Calculated properties

| crystal | space group | system | functional | remark | result | lab value |
|---|---|---|---|---|---|---|
| FeSiO3 | Pbca | - | r2SCAN | - | B0 87 GPa | bulk modulus 101 GPa (ferrosilite, 298 K, adiabatic, Voigt-Reuss-Hill average) |
| rocksalt BaO | - | at the r2SCAN+D4 geometry | r2SCAN | - | high-frequency dielectric constant 3.88 | electronic permittivity 3.83 (rocksalt) |
| spinel Ag2MoO4 | - | - | vdW-DF-cx | - | formation enthalpy -1.17 eV/atom | formation enthalpy -200.4 kcal/mol |
| V2C | Pbcn | - | r2SCAN+D4 | - | lattice parameter along the a axis 4.501 Å; b lattice parameter 5.725 Å; unit cell dimension c 4.992 Å | a = 4.567, b = 5.744, c = 5.026 Å (diffraction, on the paper's own axes) |
| strontium bismuth oxide Sr2Bi2O5 | Pnma, No. 62 | using the r²SCAN-relaxed structure | an optimally tuned hybrid with spin-orbit coupling | - | computed bandgap energy 3.79 eV | - |
| alpha-Ti3AlC2 | - | - | RPBE | the same as without the splitting, since it is a metal in RPBE | highest zone-center phonon frequency with LO-TO splitting 643 1/cm | - |
| KB3O5 | P21/c | - | r2SCAN | - | lattice parameter along the a axis 9.299 Å; b lattice parameter 6.649 Å; unit cell dimension c 21.120 Å; ∠(a, c) 94.39 degrees | - |
| hübnerite (MnWO4) | - | - | SCAN | - | lattice parameter along the a axis 4.763 Å; b lattice parameter 5.736 Å; unit cell dimension c 4.965 Å; ∠(a, c) 90.91 degrees | a = 4.824, b = 5.75, c = 4.99 Å (on the paper's own axes) |
| Cs3Sb2Br9 | P-3m1, No. 164 | based on the r²SCAN-rVV10 crystal structure | HSE06 | - | computed bandgap energy 2.39 eV | optical gap 2.52 eV (powder, absorption edge) |
| orthorhombic PtSi | Pnma, No. 62 | - | PBEsol | - | average volume per atom 14.9 Å³/atom | volume 14.95 Å³/atom (diffraction) |
| anti-ReO3 Cu3N | - | - | PET-MAD, harmonic, on a structure that the potential relaxed and DFT didn't | without LO-TO splitting | highest-frequency Γ mode without LO–TO splitting 681 1/cm | Cu3N (cubic anti-ReO3, Pm-3m): highest zone-centre phonon 629.1 cm⁻¹ (film, FTIR reflectivity and transmissivity) |
| RuIn3 | P42/mnm | - | r2SCAN0 | - | formation enthalpy -0.41 eV/atom | - |
| antigorite (Mg48Si34O85(OH)62) | - | - | PBEsol | it relaxed far from the starting structure | average volume per atom 10.0 Å³/atom | - |
| iron oxide Fe4O5 | Cmcm, No. 63 | - | vdW-DF-cx | - | average volume per atom 9.6 Å³/atom | volume 9.94 Å³/atom (diffraction) |
| alpha-Na2B4O7 | P-1, No. 2 | - | vdW-DF2 | - | formation enthalpy -2.56 eV/atom | formation enthalpy -3284.9 kJ/mol (triclinic, 298 K) |
| rutile SnO2 | - | using the r²SCAN-relaxed structure | r2SCAN with independent particles and r2SCAN's gap | at long wavelengths | index of refraction 2.02; Δn 0.0806 | refractive index 2.1, size of the birefringence 0.1 (cassiterite, single crystal, natural gem) |
| lead oxide Pb2O3 | P21/c, No. 14 | - | BEEF-vdW | - | lattice parameter along the a axis 7.743 Å; b lattice parameter 5.803 Å; unit cell dimension c 8.004 Å; ∠(a, c) 112.71 degrees | - |
| CoPS3 | C2/m, No. 12 | - | LDA | - | formation enthalpy -0.35 eV/atom | - |
| siderite (FeCO3) | R-3c, No. 167 | - | HSEsol | - | B0 131 GPa | bulk modulus 117 GPa |
| PbAlO(BO3) | Pnma | - | r2SCAN+rVV10 | - | cohesive energy 6.08 eV/atom | - |
| rocksalt AgCl | - | - | r2SCAN | - | average volume per atom 21.3 Å³/atom | volume 21.33 Å³/atom (diffraction) |
| Pb5(PO4)3Cl | P63/m, No. 176 | - | PBE0 | - | high-frequency dielectric constant 3.85 | - |
| monoclinic ZnAs2 | - | using the r²SCAN-relaxed structure | G0W0 and the Wannier-Mott model, for the lowest exciton, which may be dark or indirect | with the binding by the Wannier–Mott model | computed optical bandgap (Eg^opt) 0.99 eV | band gap 0.92 eV |
| Na2B8O13 | P21/c | - | PBEsol | - | lattice parameter along the a axis 8.480 Å; b lattice parameter 17.897 Å; unit cell dimension c 6.543 Å; ∠(a, c) 95.77 degrees | - |
| lanthanum silicide La3Si2 | P4/mbm, No. 127 | - | r2SCAN | - | net magnetization 0.15 μB/atom | - |
| Cs2AgBiBr6 double perovskite | - | - | optB86b-vdW | - | B0 26 GPa | bulk modulus 27.3 GPa |
| K3Nb2AsSe11 | Cc, No. 9 | - | r2SCANh | - | computed smallest direct gap 2.08 eV | - |
| hcp Zn | - | - | PBE+D3 | without LO-TO splitting | highest-frequency Γ mode without LO–TO splitting 171 1/cm | highest zone-centre phonon 4.57 THz (hcp, 80 K, Γ3+ mode) |
| vacancy-ordered double perovskite Rb2SnBr6 | - | - | PBE0 | - | lattice parameter along the a axis 10.870 Å | a = 10.58 Å (K2PtCl6 type) |
| AlB2-type YB2 | P6/mmm | - | revPBE | - | average volume per atom 12.3 Å³/atom | volume 12.12 Å³/atom (diffraction) |
| rocksalt MgS | - | - | revTPSS | - | average volume per atom 17.7 Å³/atom | volume 17.61 Å³/atom (diffraction) |
| MgTe2O5 | Pbcn, No. 60 | - | HSEsol | - | computed bandgap energy 3.29 eV | - |